First-principles data

At the GW (G0W0@HSE06) level, Hf2ZrTiO8 (C2/m, monoclinic) shows a theoretical band gap of 4.71 eV.

At the GLLB-SC level, CaSnTe2 (P4/mmm, tetragonal) shows an electron effective mass of 0.11 m_e.

At the PBEsol level, Pd9NiAg2 (P4/mmm) shows a density of states within about 0.4 eV of the Fermi level of 1.266 states/eV per atom and a spin polarisation near the Fermi level of -20.77 %.

At the r²SCAN level, Sr4Ga6O12S (I-43m, cubic) (+0.75% isotropic strain within the (001) plane) shows a volume of 18.8 Å³/atom.

At the PBEsol level, orthorhombic calcium zirconate (Pnma, orthorhombic) (+2.4% biaxial (010) strain at constant perpendicular cell length) (remark: doubtful: two programs disagree under PBEsol) shows an energy relative to the unstrained cell of 17.09 meV/atom.

According to HSE03, Mn3Fe3Pt2Ni2 (P4mm, tetragonal) (under 6 GPa) has a density of states within about 0.2 eV of the Fermi level of 0.323 states/eV per atom, a spin polarisation near the Fermi level of -29.62 % and a largest spin moment on one atom of 4.029 μB.

At the HSE06 level, chalcopyrite zinc silicon arsenide (I-42d, tetragonal) (uniaxial strain ∥ [001]: +1.2%) shows a theoretical band gap of 1.91 eV. Experiment gives unstrained ZnSiAs2 (I-42d) a band gap of 1.74 eV (experimental pseudodirect gap quoted from Landolt-Börnstein).

According to r²SCAN, TlAu2BiCl6 (R-3, rhombohedral) has a volume of 30.5 Å³/atom.

According to OFR2, Pt4AuNi5 (P4/mmm) has a density of states within about 0.2 eV of the Fermi level of 1.255 states/eV per atom, a spin polarisation near the Fermi level of -53.07 % and a largest spin moment on one atom of 0.758 μB.

According to r²SCAN, pyrochlore Y2Mo2O7 (under 15 GPa) has a volume of 11.5 Å³/atom. Measurements on Y2Mo2O7 (Fd-3m) at ambient pressure find a volume of 12.17 Å³/atom (diffraction).

At the HSE06@PBE level, Ba2BiTaO6 (C2/m, monoclinic) shows a theoretical smallest direct gap of 3.617 eV. Experiment gives Ba2BiTaO6 (R-3) a band gap of 3.2 eV (film, 40 nm, optical absorption).

At the HSE06 level, NbAuIn (P63/mmc, hexagonal) shows a formation energy of -0.03 eV/atom.

According to HSE06, Cu3AsSe4 (Amm2, orthorhombic) (remark: doubtful: it includes the strain energy of another functional's geometry) has an energy relative to the I-42m order of 110.1 meV/atom.

At the r²SCAN level, PbTi2SiO6 (Fm-3m, cubic) (under 8 GPa) shows a volume of 11.4 Å³/atom.

At the HSE06 level, MAX-phase Zr2InN (+1.6% biaxial (0001) strain at constant perpendicular cell length) shows a density of states within about 0.2 eV of the Fermi level of 0.354 states/eV per atom, an energy relative to the unstrained cell of 8.880 meV/atom and a mean in-plane stress, positive in tension of 5.100 GPa.

According to PBEsol, AgHg2GaS4 (I-42m, tetragonal) (remark: without LO-TO splitting) has a highest zone-center phonon of 337 cm-1.